DFT results

DFT-PBEsol gives MgV2O6 in C2/m (under biaxial strain of +1.6% in the (001) plane) (remark: doubtful: this method may have relaxed the cell to another structure than the given one; without LO-TO splitting) an ω_max(Γ) of 1000 cm-1. Experimentally, unstrained MgV2O6 (C2/m) has a highest zone-centre phonon of 925 cm⁻¹ (powder, Raman).

hybrid DFT (HSE06) gives B19 VPt in Pmma (+0.8% uniaxial strain along [010]) a calculated VBM–CBM gap of 0.00 eV.

DFT (r2SCAN) predicts that AuIn in P63/mmc has an intrinsic resistivity at 300 K of 11.6 μΩ cm.

HSEsol predicts that MgRh2Ga in Fm-3m has a mean atomic volume of 13.5 Å^3/atom.

DFT-PBEsol predicts that Ni3Rh in Pm-3m has a mean atomic volume of 11.3 Å^3/atom.

DFT (LDA) gives Ca2MgS3 in P-3m1 a calculated VBM–CBM gap of 2.19 eV.

hybrid DFT (HSE06) gives Hf2RuCu in Fm-3m (+1.6% uniaxial strain along [110], other dimensions held) a lowest optical-branch frequency at the BZ center (negative for an imaginary mode) of 107.8 cm-1.

r2SCAN+D3(BJ) gives W2MoS3Se3 in Cm a harmonic average of the effective mass of holes over crystal directions of 0.757 m0.

hybrid DFT (HSE06) predicts that SnSi6C in P3m1 (at 15 GPa) has a N(E) within ~0.2 eV of E_F of 0.129 states/eV per atom.

DFT (r2SCAN) gives BeCu2SiS4 in I-42m a mean atomic volume of 16.6 Å^3/atom.

DFT (r2SCAN) predicts that BaRhSi3 in Fmm2 has a mean atomic volume of 19.4 Å^3/atom.

PET-OMat-S (machine-learned potential) gives AlAs in P4_2/mnm (-2.4% axial strain in the [110] direction) a strain-induced change in total energy of 3.133 meV per atom and a uniaxial stress (+ tensile, − compressive) of -1.630 GPa.

DFT-PBEsol predicts that Rh4Zn3Al in I4/mmm has a mean atomic volume of 13.1 Å^3/atom.

DFT-PBEsol predicts that MnHgCl2 in C2/m has a ΔE_f of -0.73 eV per atom.

BEEF-vdW gives AgCuGa2Se4 in I-42m a ΔE_f of -0.44 eV per atom.

DFT-PBEsol gives Heusler Ru2MnGa in Fm-3m (remark: not the ground state) a N(E) within ~0.2 eV of E_F of 0.335 states/eV per atom, an average Fermi velocity of 3.479 10⁵ m/s, a spin polarisation in the vicinity of the Fermi level of 62.80 % and a maximum atom-resolved spin moment of 2.501 μB.

SevenNet-l3i5 (machine-learned potential) gives Ba4OSe3 in R-3m a mean atomic volume of 32.9 Å^3/atom.

DFT-PBEsol gives In2Al2PAs3 in R3m a calculated E_g^dir of 0.670 eV.

DFT (r2SCAN) gives IrCu2Zn in I4/mmm a N(E) within ~0.2 eV of E_F of 0.555 states/eV per atom, an average Fermi velocity of 4.335 10⁵ m/s, a free-carrier plasma energy averaged over all directions of 5.024 eV, an unscreened plasma energy in the basal plane of 5.068 eV, an intraband plasma frequency ω_p (E ∥ c) of 4.934 eV and a directionally averaged resistivity–mean free path product of 10.40 10⁻¹⁶ Ω m².

PET-OMAD-S (machine-learned potential) gives SrIn5 in P6/mmm a ΔE_f of -0.25 eV per atom.

PBEsol+DMFT predicts that ZrTi2S3H3Br3 in Cm has a largest persistent d-electron local moment in the paramagnet of 0.075 μB and a largest instantaneous d-electron local moment of 1.497 μB.

DFT-PBEsol predicts that Sr2Ag3In in Cm (at 1 GPa) has a lowest optical-branch frequency at the BZ center (negative for an imaginary mode) of 63.13 cm-1.

hybrid DFT (HSE06) gives MgZnCd5Te7 in Cm a calculated VBM–CBM gap of 1.90 eV.

rMS-RPBEl predicts that W5TiN6 in P3m1 has a ΔE_f of -0.04 eV per atom.